Computed values

GGA-PBEsol predicts that hR24-B$_{3}$W (space group R$\bar{3}$m) (remark: without LO-TO splitting) has a top zone-centre optical mode of 982 1/cm.
HSE06 gives CuNiTa (space group P6$_{3}$/mmc) (remark: without LO-TO splitting) a top zone-centre optical mode of 242 1/cm.
PET-OMAD-S (machine-learned potential) predicts that Al$_{3}$As$_{5}$Ga$_{2}$ (space group Imm2) (remark: without LO-TO splitting) has a top zone-centre optical mode of 354 1/cm.
r²SCAN gives Mg$_{6}$SeTe$_{5}$ (space group R3) (+2% biaxial strain in the (10-10) plane) (remark: without LO-TO splitting) a top zone-centre optical mode of 271 1/cm.
BEEF-vdW gives TeZn (space group P6$_{4}$22) (+2.4% biaxial strain in the (11-20) plane, other dimensions held) (remark: without LO-TO splitting) a top zone-centre optical mode of 167 1/cm. In experiments on unstrained TeZn (zinc blende, F-43m), the highest zone-centre phonon is 177 cm⁻¹ (single crystal, 300 K, off-resonance Raman).
HSE06 gives WC-type NNb (space group P$\bar{6}$m2) (-1% uniaxial strain along [11-20]) (remark: without LO-TO splitting) a top zone-centre optical mode of 565 1/cm.
r²SCAN gives YGa4AlP6 (space group P3m1) (remark: without LO-TO splitting) a top zone-centre optical mode of 441 1/cm.
GGA-PBEsol predicts that Ga$_{5}$N$_{3}$P$_{2}$ (space group R3m) (remark: without LO-TO splitting) has a top zone-centre optical mode of 635 1/cm.
GGA-PBEsol predicts that Ga$_{2}$HfMg (space group P4/mmm) (remark: without LO-TO splitting) has a top zone-centre optical mode of 300 1/cm.
BEEF-vdW gives GeAlSbSe (space group P3m1) (remark: without LO-TO splitting) a top zone-centre optical mode of 378 1/cm.
HSE06 gives RbAgC2 (space group P4/mmm) (remark: without LO-TO splitting) a top zone-centre optical mode of 2050 1/cm. Measurements on it find a highest zone-centre phonon of 1961 cm⁻¹ (powder, Raman).
r²SCAN gives TaIrRhZn (space group I-4m2) (+1.5% uniaxial strain along [001], other dimensions held) (remark: without LO-TO splitting) a top zone-centre optical mode of 197 1/cm.
PET-MAD-S 1.6 (machine-learned potential) gives MgPb$_{2}$Se$_{5}$Zn$_{2}$ (space group I$\bar{4}$m2) (remark: without LO-TO splitting) a top zone-centre optical mode of 312 1/cm.
r²SCAN predicts that MoPt$_{4}$Zr (space group Pmmm) (remark: without LO-TO splitting) has a top zone-centre optical mode of 211 1/cm.
r²SCAN gives InO$_{4}$V (space group I4$_{1}$/a) (remark: without LO-TO splitting) a top zone-centre optical mode of 833 1/cm. Measurements on InO4V (Cmcm) find a highest zone-centre phonon of 918 cm⁻¹ (Raman).
r²SCAN predicts that BaCaHgF6 (space group Imm2) (remark: without LO-TO splitting) has a top zone-centre optical mode of 361 1/cm.
GGA-PBEsol gives Au$_{2}$Rb$_{2}$Te$_{4}$Th (space group C2/m) (remark: without LO-TO splitting) a top zone-centre optical mode of 154 1/cm.
GGA-PBEsol gives Zn2Y2Cu2As3P (space group Cm) (remark: without LO-TO splitting) a top zone-centre optical mode of 296 1/cm.
MACE-MPA-0 (machine-learned potential) predicts that MgPb3SeSTe2 (space group Pm) (remark: without LO-TO splitting) has a top zone-centre optical mode of 263 1/cm.
HSE06 predicts that OTi$_{3}$ (space group Cmcm) (remark: without LO-TO splitting) has a top zone-centre optical mode of 566 1/cm.
HSE06 gives L12 NbRu$_{3}$ (-2.4% biaxial strain in the (111) plane, other dimensions held) (remark: without LO-TO splitting) a top zone-centre optical mode of 243 1/cm.
HSE06+D3(BJ) predicts that O$_{8}$Se$_{3}$Te (space group Ama2) (-3% uniaxial strain along [010], other dimensions held) (remark: without LO-TO splitting) has a top zone-centre optical mode of 940 1/cm.
r²SCAN predicts that Au2In (space group Cmcm) (remark: doubtful: it relaxed to a cell whose proportions differ from the given one's by over 8%; without LO-TO splitting) has a top zone-centre optical mode of 147 1/cm.
HSE06 predicts that Pb$_{6}$SSe$_{5}$ (space group C2/m) (+0.5% biaxial strain in the (100) plane) (remark: without LO-TO splitting) has a top zone-centre optical mode of 165 1/cm.